Computed values

Task: estimate the PET-OMat-S (machine-learned potential) result for hexagonal scandium phosphide (P6_3/mmc, hexagonal).
Answer: volume 19.4 Å³ per atom
Experiment gives ScP (Fm-3m) a volume of 18.74 Å³/atom (diffraction).

Q: What does PET-OMat-S (machine-learned potential) give for tetragonal Ni2TaZrSi4 (P4mm, tetragonal)?
A: The lowest optical phonon at the zone centre (negative if imaginary) is 117.1 cm⁻¹.

Task: estimate the vdW-DF2 result for AgSnSb (P3m1) (+1% biaxial strain in the (0001) plane, other dimensions held).
Answer: density of states within about 0.2 eV of the Fermi level 0.543 states/eV per atom, mean Fermi velocity 6.713 10⁵ m/s, energy relative to the unstrained cell 1.170 meV/atom and mean in-plane stress, positive in tension 0.674 GPa

Q: What does r2SCAN give for orthorhombic ordered Hf0.5Zr0.5O2 (Cmmm, orthorhombic) (remark: doubtful)?
A: The mean electron effective mass is 0.88 electron masses.

Task: estimate the PBEsol result for monoclinic BaAs2O6 (C2/c, monoclinic).
Answer: volume 14.1 Å³ per atom

Q: What does PBE0 give for monoclinic Tl3RbCs2I6 (C2/m, monoclinic)?
A: The computed smallest direct gap is 4.553 eV.

Q: What does HSE06 give for cubic In2Rh (Fm-3m, cubic)?
A: The elastic constant C44 is 31.56 GPa, the Poisson's ratio (Hill average) is 0.362, the longitudinal speed of sound in a polycrystal is 4.110 km/s, the transverse speed of sound in a polycrystal is 1.909 km/s and the elastic Debye temperature is 232.0 K.

Q: What does r2SCAN-L give for hexagonal CuYbGe (P6_3/mmc, hexagonal) (remark: doubtful: it includes the strain energy of another functional's geometry)?
A: The formation energy is -0.59 eV per atom.